Measurements on unstrained BN (P63/mmc) find a volume of 9.04 Å³/atom (diffraction). With GFN1-xTB (tight binding), we obtain for h-BN (under biaxial strain of -1% in the (0001) plane) a mean atomic volume of 9.0 Å^3/atom.

Calculations on orthorhombic Al$_4$NiIr$_2$Mn (Cmmm) with PW91 yield a calculated electronic band gap of 0.00 eV.